DFT results

Y2InC (yttrium indium carbide) in R-3m, #166 was studied in r²SCAN, where its resistivity times mean free path along worst axis equals 37.5 ×10⁻¹⁶ Ω m².

Within r²SCAN, Na2Ca2NpO6 in C2/m is found to have a formation energy of -2.86 eV/atom.

Within r²SCAN, potassium trifluoroargentate(II) (KAgF3) in Pnma, #62 is found to have a shear modulus of 15.4 GPa, a Young's modulus of 42.0 GPa, a Poisson ratio of 0.36, a density of 4.23 g/cm³, a hydrostatic bulk modulus of 49.9 GPa and a universal anisotropy index of 0.84.

Within r²SCAN, Sc6In2C in Fm-3m is found to have an electrons per atom (filled shells, C 2p) of 3.5 and a band centre from the Fermi level (filled shells, C 2p) of -3.20 eV.

Within HSE, MoSe2 in P-6m2 is found to have a calculated band gap of 1.80 eV. In experiments on MoSe2 (P-6m2), the optical gap is 1.54 eV (film, 1 layer, room-temperature photoluminescence).

Within r²SCAN, the Ba-Mg-Al compound Ba2Mg2Al15 in R-3m, #166 is found to have a quadrupole coupling size (Mg) of 1.05 MHz and a highest NQR line (Mg) of 0.314 MHz.

Within r²SCAN, the Ca-Ni-In compound CaNi4In6 in I-42m, #121 is found to have a reflectance (450 nm) of 58 %, a reflectance (550 nm) of 57 %, a reflectance (633 nm) of 56 % and a reflectance (650 nm) of 56 %.

Sc3Rh4P4 in Immm was studied in r²SCAN, where its elastic constant (C11) equals 275 GPa, its elastic constant (C12) equals 125 GPa, its elastic constant (C13) equals 129 GPa, its elastic constant (C22) equals 319 GPa, its elastic constant (C23) equals 96.1 GPa and its elastic constant (C33) equals 323 GPa.

the Y-Pd-Ag compound YPd8Ag2 in C2/m, #12 was studied in r²SCAN, where its mean Bader charge (Y) equals 1.73 e, its mean Bader charge (Pd) equals -0.25 e and its mean Bader charge (Ag) equals 0.12 e.

Within r²SCAN+rVV10, FrGdZnS3 (francium gadolinium zinc sulfide) in Cmcm, #63 is found to have a sizes of spin moments (with spin-orbit coupling, Gd) of 6.93 μB.

Cs3NpF6 (cesium neptunium fluoride) in C2/m, #12 was studied in r²SCAN shifted to the HSE06 gap, where its calculated onset above band gap equals 1.96 eV, its onset of direct absorption at 10 per μm equals 9.00 eV, its direct absorption at 589 nm equals 0.00 per μm and its efficiency of an ideal solar cell 0.5 μm thick by direct absorption equals 1.8 %.

Within r²SCAN shifted to the HSE06 gap, RhSnTe (rhodium tin telluride) in P21/c, #14 is found to have a refractive index at 589 nm (along b) of 4.67, a refractive index at 589 nm (at 12° from a) of 4.50 and a refractive index at 589 nm (at 15° from c) of 4.99.

Within r²SCAN, PrAg2Ge2 (praseodymium silver germanide) in I4/mmm, #139 is found to have an interband ε2 (0.5 eV) of 26, an interband ε2 (0.75 eV) of 32, an interband ε2 (1 eV) of 40, an interband ε2 (1.25 eV) of 28, an interband ε2 (1.5 eV) of 20 and an interband ε2 (2 eV) of 13.

Within HSE, C8H4CuN2O4 in Pnma, #62 is found to have a calculated least direct gap of 2.26 eV.

Sc4AsS4 in I4/m, #87 was studied in r²SCAN (remark: metallic, and in good metals electrons carry most of the heat), where its electronic thermal conductivity by Wiedemann Franz at 300 K equals 20 W/(m K), its bulk over shear modulus equals 1.49, its longitudinal sound speed equals 6.56 km/s, its transverse sound speed equals 3.91 km/s, its mean sound speed equals 4.32 km/s, its Debye temperature equals 472 K and its minimum lattice thermal conductivity equals 1.1 W/(m K).

Within r²SCAN+rVV10, Hg3Te2Se in Imm2 is found to have a permittivity at 633 nm (ε1) of 12 and a permittivity at 633 nm (ε2) of 11.

Within r²SCAN, Cs5Au2Po in I4/mcm, #140 is found to have a volume of 49.6 Å³/atom.

Within r²SCAN, the La-Au-Sn compound La3Au8Sn3 in C2/m, #12 is found to have a mean Bader basin volume (La) of 22.1 Å³, a mean Bader basin volume (Au) of 24.0 Å³ and a mean Bader basin volume (Sn) of 21.0 Å³.

YRu4Ge6 (yttrium ruthenium germanide) in I-42m, #121 was studied in r²SCAN, where its formation energy equals -0.43 eV/atom.

Within r²SCAN, the Mg-Hf-Zr compound MgHf2Zr in P4mm, #99 is found to have an absorption of a small sphere in water (400 to 700 nm) of 15 μm²/μm³ and an absorption of a small sphere in water (700 to 1350 nm) of 4.1 μm²/μm³.

Within r²SCAN, MnPt4Al3 in R-3m is found to have a magnetic moment of 0.55 μB/atom.

Within r²SCAN, the Pd-Ag-Au compound PdAgAu4 in C2/m, #12 is found to have a mean interband ε2 from 800 to 2500 nm of 18.

C9H16N2O3 in P-1, #2 was studied in HSE, where its calculated band gap equals 5.44 eV.

Within r²SCAN, Hf2MnRu in P4/mmm is found to have an interband ε2 (0.5 eV) of 44, an interband ε2 (0.75 eV) of 39, an interband ε2 (1 eV) of 25, an interband ε2 (1.25 eV) of 23, an interband ε2 (1.5 eV) of 18 and an interband ε2 (2 eV) of 16.